DFT results

* Co<sub>3</sub>Ag<sub>3</sub>Se<sub>5</sub>S in No. 8: MACE-MPA-0+D3(BJ) (machine-learned potential) volume 19 Å³ per atom
* PbCsCl<sub>3</sub> in No. 140: SG4 volume 35 Å³ per atom [observed: PbCsCl3 (Pm-3m): volume 35.22 Å³/atom (diffraction)]
* K2SnSe3 in P-1, -0.5% biaxial strain in the (001) plane: PET-OMAD-S (machine-learned potential) volume 33 Å³ per atom
* rock-salt InN in No. 225: PET-OMAD-S (machine-learned potential) volume 13 Å³ per atom [observed: InN (P63mc): volume 15.39 Å³/atom (diffraction)]
* GaInAsSb in No. 25: HISS volume 28 Å³ per atom
* AlAgSe<sub>2</sub> in No. 156, +0.75% [1-100] uniaxial strain: HSE volume 22 Å³ per atom [observed: unstrained AlAgSe2 (I-42d): volume 23.83 Å³/atom (diffraction)]
* Au<sub>3</sub>Rb<sub>2</sub>CsBr<sub>6</sub> in No. 12: r²SCAN volume 52 Å³ per atom
* Al<sub>3</sub>Cu<sub>2</sub>CoCa<sub>3</sub>Sr<sub>3</sub> in No. 8, under an applied pressure of 1 GPa: r²SCAN volume 30 Å³ per atom
* Cd<sub>4</sub>S<sub>2</sub>SeTe in No. 160, -0.75% [1-100] uniaxial strain: PET-OMAD-S (machine-learned potential) volume 28 Å³ per atom
* AlFe<sub>2</sub>Mn in No. 225: LAK (remark: not the ground state) volume 14 Å³ per atom
* HgCd<sub>3</sub>Sb<sub>4</sub>AsP<sub>3</sub> in No. 8: HISS volume 24 Å³ per atom
* In<sub>4</sub>BP<sub>4</sub>Sb in No. 160, under an applied pressure of 3 GPa: HSE volume 24 Å³ per atom
* monoclinic NiP2 in C2/c, +1.5% biaxial strain in the (010) plane: GGA-PBEsol volume 15 Å³ per atom [observed: unstrained NiP2 (C2/c): volume 14.59 Å³/atom (diffraction)]
* RbCsH<sub>2</sub>Br<sub>4</sub> in No. 97: WC volume 32 Å³ per atom
* ZnTi in P-6m2: MACE-MPA-0 (machine-learned potential) volume 16 Å³ per atom
* ZnHg<sub>2</sub> in No. 164: optB88-vdW (remark: doubtful: it relaxed to a cell whose proportions differ from the given one's by over 8%) volume 24 Å³ per atom